Simulation summary

We ran LDA on hexagonal AlGaPd2Mg4 (No. 187) and found that its theoretical band gap Eg is 0.00 eV. We ran PET-OMat-S (machine-learned potential) on Be2NiPdO6 (R3) and found that its B0 is 96 GPa. We ran r2SCAN+D3(BJ) on monoclinic Au2ClF3 (No. 5) (+5.4% shear strain between [001] and [010]) and found that its E_strain is -0.840 meV/atom and its shear stress is 0.027 GPa. When cubic Kr (No. 225) is calculated with r2SCAN+D3(BJ), the theoretical band gap Eg is 8.05 eV. As measured, Kr (solid) has a band gap of 11.6 eV (between occupied and unoccupied single-particle bands). We ran r2SCAN+D3(BJ) on tetragonal CI4 (No. 121) (+0.8% uniaxial strain along [110]) and found that its E_strain is 0.059 meV/atom and its tension-positive uniaxial stress is 0.093 GPa. When tetragonal Nb2Se (No. 129) is calculated with GFN1-xTB (tight binding) (remark: doubtful: it relaxed to a cell whose proportions differ from the given one's by over 8%), the lowest optical phonon frequency at Γ (imaginary shown as negative) is 50.79 cm⁻¹. When triclinic C6H18N8O6S2 (No. 2) (-3.6% biaxial strain in the (001) plane) is calculated with HSEsol, the theoretical band gap Eg is 4.17 eV. When Sr2GeO2Te2 (C2/m) (at 6 GPa) is calculated with PBEsol, the theoretical lowest direct bandgap is 0.778 eV. We ran rev-vdW-DF2 on bismuthinite (Bi2S3) (-1.5% biaxial strain in the (100) plane) and found that its theoretical band gap Eg is 1.25 eV. As measured, unstrained Bi2S3 (orthorhombic, Pnma) has a band gap of 1.3 eV. We ran HSE06 on CsCl-type CoSi (Pm-3m) (no spin) and found that its theoretical band gap Eg is 0.00 eV. When tetragonal BiY4SbS4 (No. 123) is calculated with MACE-MPA-0 (machine-learned potential), the formation energy from the elements is -1.31 eV/atom. When triclinic NaSO4 (No. 2) is calculated with PBEsol, the atomic volume is 13.0 Å³/atom. When it is measured, the volume is 12.66 Å³/atom (150 K, diffraction).